First-principles data

Formula, Symmetry, System, experiment, Functional, Remark, Result
NbSe2, P63/mmc, "nanosheet, 4 layers", -, DFT-LDA, -, density of states within about 0.2 eV of the Fermi energy 0.861 states/eV per atom
SnPbSi4Ge6, Cm, -, -, GFN1-xTB (tight binding), -, bulk modulus B 71 GPa
alpha-Al2O3, R-3c, -, "formation enthalpy = -1675.7 kJ/mol (corundum, single crystal, 298.15 K, combustion calorimetry)", DFT-LDA, -, ΔH_f -3.51 eV/atom
AlScO3, C2/m, -, -, DFT (PBE), -, ΔH_f -3.19 eV/atom
VSnS4, C2/m, -, -, HSE06 hybrid DFT, -, net magnetic moment μ 0.17 Bohr magnetons per atom
Ga2Al2Sb3As, Fmm2, -, -, DFT-LDA, doubtful: it includes the strain energy of another functional's geometry, "E_mix (ref. GaAlSb2 and GaAlAs2, both P-4m2) 13.59 meV atom⁻¹"
fluorite CdF2, Fm-3m, -, "electronic permittivity = 2.4 (fluorite), refractive index = 1.56 (at 589 nm, 298 K)", DFT (PBE), -, average high-frequency dielectric constant 2.861; n_∞ (orientational average) 1.692; birefringence Δn (n_e − n_o) 0.000
Sr2RuHfO6, I4/m, -, -, AM05, -, largest local spin magnetic moment μ_spin 1.017 μ_B
ordered In0.5Ga0.5Se, R3m, -, -, PET-OMat-S+D3(BJ) (machine-learned potential), -, bulk modulus B 30 GPa
(010)-oriented ordered Hf0.5Zr0.5Si surface, P21/m, 3.8 Å film, -, DFT (PBE), -, average nearest-neighbor distance ⟨d_NN⟩ 2.579 Å; film thickness measured between the outermost atomic centers 2.137 Å; shortest interatomic distance d_min 2.435 Å
IrCuAl4, R-3m, "V_{Cu}^0, 24-atom cell, from the pure elements", -, PET-MAD-S 1.6 (machine-learned potential), -, formation energy E_f 1.40 eV
Ga2TeSe, P3m1, "sheet, 1 layer", -, PBE+D3, doubtful, electron affinity 4.18 eV
cuprite (Cu2O), -, "(111) slab, 4.9 Å film", Cu2O (Pn-3m): electron affinity = 3.1 eV (approximate value), DFT (PBE), -, electron affinity 4.41 eV
AlGa2As3, Cm, "V_{Ga}^0, 36-atom cell", -, DFT (PBEsol), doubtful: it relaxed to a cell whose proportions differ from the given one's by over 8%, total magnetic moment per cell 0.117 μ_B; largest local spin magnetic moment μ_spin 0.015 μ_B
ordered Sn0.125Ge0.875Se, Cm, "Bi_{Se} (site 6 of 6), 1 in 16", -, r2SCAN+rVV10, -, lattice parameter a 9.102 Å; lattice parameter b 7.724 Å; c-axis lattice parameter 11.05 Å; average bond length at the dopant site (3 nearest neighbors) 2.780 Å; atomic volume change ΔΩ/Ω_0 0.802 %
Pb3ZrTi2O9, P4mm, "V_{O}^0 (site 6 of 6), 30-atom cell, from the pure elements", -, DFT (PBE), -, formation energy E_f 4.99 eV
Sn3PtSe8, R-3m, -, -, WC, doubtful: it includes the strain energy of another functional's geometry, ΔH_f -0.37 eV/atom
BeGeAs2, R3m, -, -, DFT (PBE), -, lattice parameter a 3.868 Å; c-axis lattice parameter 18.90 Å
TiO2(B), -, "(100) slab, 11.6 Å film", TiO2 (phase not stated): ionisation energy = 7.3 eV, DFT-LDA, doubtful: the cell's symmetry or starting geometry may have kept it from a lower structure, E_vac − E_VBM 6.42 eV
(110)-oriented zinc blende GaAs surface, -, 4.1 Å film, "electron affinity = 4.07 eV (single crystal, (110) face, photoelectric threshold minus gap)", PBEsol+D3(BJ)+SOC, -, electron affinity 3.79 eV
ordered GeSe0.75S0.25, -, nanosheet, -, DFT-LDA, -, ΔH_f -0.15 eV/atom
ZrSnS4, P2/m, -, -, HSE06 hybrid DFT, -, calculated band-gap energy 0.47 eV
GeSc2SeTe3, Imm2, -, -, DFT (PBEsol), -, V/N 26.6 Å³ per atom
YLaSi2O7, C2, -, -, r2SCAN meta-GGA, -, calculated band-gap energy 5.32 eV
AgCuAl2, P-6m2, -, -, DFT (PBE), doubtful: it includes the strain energy of another functional's geometry, ΔH_f -0.08 eV/atom
MnP-type NiSi, Pnma, -, volume = 12.10 Å³/atom (diffraction), DFT (PBE), -, V/N 12.3 Å³ per atom
ordered LiZnSb0.25P0.75, P-43m, -, -, PET-MAD-S 1.6 (machine-learned potential), -, bulk modulus B 59 GPa
Si4C3Ge, Cm, -, -, PW91, -, density of states within about 0.4 eV of the Fermi energy 0.129 states/eV per atom
W3MoS4Se4, P3m1, "neutral Se vacancy (site 2 of 4), 36-atom cell", -, HSE06@PBE, doubtful, calculated width of the largest electronic gap close to E_F 0.799 eV
α2-Ti3Ga, -, "Mn_{Ti}, 1 in 18", -, MACE-MPA-0 (machine-learned potential), -, substitution energy E_sub 0.19 eV
NbC, F-43m, -, "NbC (NaCl type, Fm-3m): band gap = 0 eV (a metal, no gap)", DFT-LDA, -, calculated band-gap energy 0.00 eV
CaSi, -, "(100) thin film, about 11 Å thick, with Sr for the outermost Ca", -, DFT-LDA, -, density of states within about 0.2 eV of the Fermi energy 0.530 states/eV per atom